{"formula": "WNbS2Se2", "sg": "P3m1", "xc": "PBE+D3(BJ)", "density ρ [g/cm^3]": 7.213, "mean NN distance [angstrom]": 2.477, "length of lattice vector a [angstrom]": 3.284, "lattice constant c [angstrom]": 12.29, "average distance from the W site to its 6 nearest neighbors [angstrom]": 2.484}
{"formula": "ordered Mg0.5Cd0.5Ga2O4", "sg": "F-43m", "case": "uniaxial strain ε = -2% along [110]", "xc": "PBEsol", "density ρ [g/cm^3]": 5.900, "mean NN distance [angstrom]": 2.000, "shortest Cd–neighbor distance in the first coordination shell [angstrom]": 2.099, "longest Cd bond length in the first coordination shell [angstrom]": 2.099, "avg. transverse strain εT [%]": 0.651}
{"formula": "ordered ReS1.5Se0.5", "sg": "Pm", "xc": "PBE+D3(BJ)", "density ρ [g/cm^3]": 8.516, "mean NN distance [angstrom]": 2.409, "length of lattice vector a [angstrom]": 5.750, "lattice parameter b [angstrom]": 3.045, "lattice constant c [angstrom]": 6.368, "β (conventional cell) [°]": 106.8}
{"formula": "Mn2FePt", "sg": "P4/mmm", "xc": "PBE", "density ρ [g/cm^3]": 11.48, "mean NN distance [angstrom]": 2.544, "length of lattice vector a [angstrom]": 2.845, "lattice constant c [angstrom]": 12.89, "average distance from the Pt site to its 8 nearest neighbors [angstrom]": 2.707}
{"formula": "cubic SrTiO3", "sg": "Pm-3m", "case": "starting from the Pm-3m structure", "experiment": "density = 5.12 g/cm³ (perovskite, from unit-cell volume), a = 3.901 Å (cubic perovskite, ceramic, 300 K, powder XRD)", "xc": "LDA", "density ρ [g/cm^3]": 5.291, "mean NN distance [angstrom]": 2.091, "length of lattice vector a [angstrom]": 3.862, "d_min(Ti–any atom) [angstrom]": 1.931}
{"formula": "Ni2NF", "sg": "R3m", "xc": "PBEsol", "density ρ [g/cm^3]": 5.675, "mean NN distance [angstrom]": 1.828, "length of lattice vector a [angstrom]": 3.045, "lattice constant c [angstrom]": 16.45, "d_avg (Ni site to first-shell neighbours) [angstrom]": 1.774}
{"formula": "ZrSi", "sg": "Pm-3m", "experiment": "ZrSi (B27 orthorhombic, Pnma): density = 5.56 g/cm³", "xc": "PBEsol", "density ρ [g/cm^3]": 5.607, "mean NN distance [angstrom]": 2.842, "length of lattice vector a [angstrom]": 3.281, "d_min(Zr–any atom) [angstrom]": 2.842}
{"formula": "Zn2SiMoO7", "sg": "Cm", "xc": "PBEsol", "density ρ [g/cm^3]": 4.595, "mean NN distance [angstrom]": 1.754, "length of lattice vector a [angstrom]": 6.377, "lattice parameter b [angstrom]": 8.493, "lattice constant c [angstrom]": 5.007, "β (conventional cell) [°]": 102.1}
{"formula": "TiO2", "sg": "Pnma", "experiment": "TiO2 (rutile, P42/mnm): density = 4.24 g/cm³ (specific gravity of mineral)", "xc": "PBEsol", "density ρ [g/cm^3]": 2.664, "mean NN distance [angstrom]": 1.827, "length of lattice vector a [angstrom]": 5.935, "lattice parameter b [angstrom]": 3.731, "lattice constant c [angstrom]": 8.991, "d_min(Ti–any atom) [angstrom]": 1.774}
{"formula": "InAuO", "sg": "P4/mmm", "xc": "PBE", "density ρ [g/cm^3]": 9.951, "mean NN distance [angstrom]": 2.324, "length of lattice vector a [angstrom]": 3.483, "lattice constant c [angstrom]": 4.508, "average distance from the Au site to its 4 nearest neighbors [angstrom]": 2.463}
{"formula": "Ga4TeSe2S", "sg": "P3m1", "xc": "PBE+D3(BJ)", "density ρ [g/cm^3]": 4.902, "mean NN distance [angstrom]": 2.473, "length of lattice vector a [angstrom]": 3.818, "lattice constant c [angstrom]": 16.01, "average distance from the Ga site to its 4 nearest neighbors [angstrom]": 2.491}
{"formula": "ordered Na0.5Li0.5TaO3", "sg": "R3", "xc": "PBE", "density ρ [g/cm^3]": 6.500, "mean NN distance [angstrom]": 1.998, "length of lattice vector a [angstrom]": 5.329, "lattice constant c [angstrom]": 15.20, "d_avg (Ta site to first-shell neighbours) [angstrom]": 1.983}
{"formula": "GaAlN2", "sg": "Pm", "xc": "LDA", "density ρ [g/cm^3]": 4.885, "mean NN distance [angstrom]": 1.887, "length of lattice vector a [angstrom]": 5.046, "lattice parameter b [angstrom]": 3.115, "lattice constant c [angstrom]": 10.79, "β (conventional cell) [°]": 90.00}
{"formula": "BaZrTe3", "sg": "P63/mmc", "xc": "PBE", "density ρ [g/cm^3]": 5.784, "mean NN distance [angstrom]": 3.109, "length of lattice vector a [angstrom]": 7.808, "lattice constant c [angstrom]": 6.649, "average distance from the Te site to its 2 nearest neighbors [angstrom]": 2.910}
{"formula": "cubic SrVO3", "case": "(110) plane strained biaxially by -1.5%", "xc": "PBE", "density ρ [g/cm^3]": 5.446, "mean NN distance [angstrom]": 2.075, "shortest O–neighbor distance in the first coordination shell [angstrom]": 1.907, "longest O bond length in the first coordination shell [angstrom]": 1.931, "out-of-plane strain normal to (110) [%]": 0.991}
{"formula": "Hf2Ti3TaN6", "sg": "Cm", "xc": "PBEsol", "density ρ [g/cm^3]": 10.33, "mean NN distance [angstrom]": 2.132, "length of lattice vector a [angstrom]": 13.42, "lattice parameter b [angstrom]": 3.071, "lattice constant c [angstrom]": 6.142, "β (conventional cell) [°]": 103.5}
{"formula": "ordered Mg0.5Zn0.5Cl2", "sg": "I41/amd", "xc": "PBE", "density ρ [g/cm^3]": 3.031, "mean NN distance [angstrom]": 2.737, "length of lattice vector a [angstrom]": 6.330, "lattice constant c [angstrom]": 12.66, "average distance from the Cl site to its 4 nearest neighbors [angstrom]": 2.741}
{"formula": "InAlO3", "sg": "I4/mcm", "xc": "PBE", "density ρ [g/cm^3]": 6.139, "mean NN distance [angstrom]": 1.957, "length of lattice vector a [angstrom]": 5.332, "lattice constant c [angstrom]": 7.222, "average distance from the In site to its 4 nearest neighbors [angstrom]": 2.235}
{"formula": "cubic Na2MoO4", "case": "(001) plane strained biaxially by -1%", "experiment": "unstrained Na2MoO4 (cubic, H1_1 type, Fd-3m): density = 3.6 g/cm³", "xc": "r2SCAN", "density ρ [g/cm^3]": 3.721, "mean NN distance [angstrom]": 1.938, "shortest Mo–neighbor distance in the first coordination shell [angstrom]": 1.772, "longest Mo bond length in the first coordination shell [angstrom]": 1.772, "out-of-plane strain normal to (001) [%]": 0.625}
{"formula": "SrRuSe3", "sg": "Imma", "xc": "PBEsol", "density ρ [g/cm^3]": 6.479, "mean NN distance [angstrom]": 2.614, "length of lattice vector a [angstrom]": 5.801, "lattice parameter b [angstrom]": 9.559, "lattice constant c [angstrom]": 7.869, "average distance from the Se site to its 2 nearest neighbors [angstrom]": 2.525}
{"formula": "LiBF4", "sg": "Cmcm", "experiment": "LiBF4 (P3121): density = 1.967 g/cm³", "xc": "PBEsol", "density ρ [g/cm^3]": 2.357, "mean NN distance [angstrom]": 1.496, "length of lattice vector a [angstrom]": 6.206, "lattice parameter b [angstrom]": 7.092, "lattice constant c [angstrom]": 6.000, "average distance from the Li site to its 8 nearest neighbors [angstrom]": 2.303}
{"formula": "SbVP2I2", "sg": "P-6m2", "xc": "PBE+D3(BJ)", "density ρ [g/cm^3]": 5.437, "mean NN distance [angstrom]": 2.709, "length of lattice vector a [angstrom]": 3.700, "lattice constant c [angstrom]": 12.58, "average distance from the I site to its 3 nearest neighbors [angstrom]": 3.148}
{"formula": "Ta2P3", "sg": "Pnma", "xc": "PBEsol", "density ρ [g/cm^3]": 9.741, "mean NN distance [angstrom]": 2.512, "length of lattice vector a [angstrom]": 9.567, "lattice parameter b [angstrom]": 3.335, "lattice constant c [angstrom]": 9.721, "d_avg (P site to first-shell neighbours) [angstrom]": 2.547}
{"formula": "ordered Cd0.25Zn0.75Se0.25Te0.75", "sg": "P4/mmm", "xc": "PBEsol", "density ρ [g/cm^3]": 7.019, "mean NN distance [angstrom]": 2.811, "length of lattice vector a [angstrom]": 5.693, "lattice constant c [angstrom]": 5.623, "average distance from the Zn site to its 6 nearest neighbors [angstrom]": 2.835}
{"formula": "GeZnSSe", "sg": "P-6m2", "xc": "rev-vdW-DF2", "density ρ [g/cm^3]": 3.930, "mean NN distance [angstrom]": 2.451, "length of lattice vector a [angstrom]": 3.863, "lattice constant c [angstrom]": 16.28, "average distance from the Ge site to its 3 nearest neighbors [angstrom]": 2.529}
{"formula": "Sn2WCrS8", "sg": "Pmm2", "xc": "PBEsol", "remark": "doubtful: the cells may differ in a second way, such as a distortion that only some of them made, so their differences needn't come from the stated change", "density ρ [g/cm^3]": 5.191, "mean NN distance [angstrom]": 2.287, "length of lattice vector a [angstrom]": 3.135, "lattice parameter b [angstrom]": 9.309, "lattice constant c [angstrom]": 7.997, "average distance from the Cr site to its 6 nearest neighbors [angstrom]": 2.292}
{"formula": "Li3LaPBi", "sg": "P3m1", "xc": "PBE", "density ρ [g/cm^3]": 5.239, "mean NN distance [angstrom]": 2.731, "length of lattice vector a [angstrom]": 4.488, "lattice constant c [angstrom]": 7.264, "average distance from the Bi site to its 10 nearest neighbors [angstrom]": 3.034}
{"formula": "hexagonal K3Bi", "sg": "P63/mmc", "experiment": "density = 2.98 g/cm³, a = 6.191, c = 10.955 Å (LT, Na3As type)", "xc": "PBE", "density ρ [g/cm^3]": 2.903, "mean NN distance [angstrom]": 3.633, "length of lattice vector a [angstrom]": 6.237, "lattice constant c [angstrom]": 11.08, "average distance from the Bi site to its 11 nearest neighbors [angstrom]": 3.863}
{"formula": "ordered AlP0.75As0.25", "sg": "I-42m", "xc": "r2SCAN", "density ρ [g/cm^3]": 2.720, "mean NN distance [angstrom]": 2.380, "length of lattice vector a [angstrom]": 5.522, "lattice constant c [angstrom]": 11.04, "average distance from the Al site to its 4 nearest neighbors [angstrom]": 2.391}
{"formula": "CrFeZnIn", "sg": "P4mm", "xc": "PBE", "density ρ [g/cm^3]": 7.795, "mean NN distance [angstrom]": 2.660, "length of lattice vector a [angstrom]": 3.222, "lattice constant c [angstrom]": 5.909, "average distance from the In site to its 14 nearest neighbors [angstrom]": 2.941}
{"formula": "face-centered cubic Au", "experiment": "density = 19290 kg/m³ (293 K, pure), a = 4.1 Å (fcc, 298 K)", "xc": "PBE", "density ρ [g/cm^3]": 17.98, "mean NN distance [angstrom]": 2.952, "length of lattice vector a [angstrom]": 4.174, "average distance from the Au site to its 12 nearest neighbors [angstrom]": 2.952}
{"formula": "Co9S8", "sg": "Fm-3m", "case": "uniaxial strain ε = -1% along [001]", "experiment": "unstrained Co9S8 (pentlandite, Fm-3m): density = 5.34 g/cm³ (X-ray cell)", "xc": "r2SCAN", "density ρ [g/cm^3]": 5.725, "mean NN distance [angstrom]": 2.123, "shortest Co–neighbor distance in the first coordination shell [angstrom]": 2.076, "longest Co bond length in the first coordination shell [angstrom]": 2.458, "avg. transverse strain εT [%]": 0.275}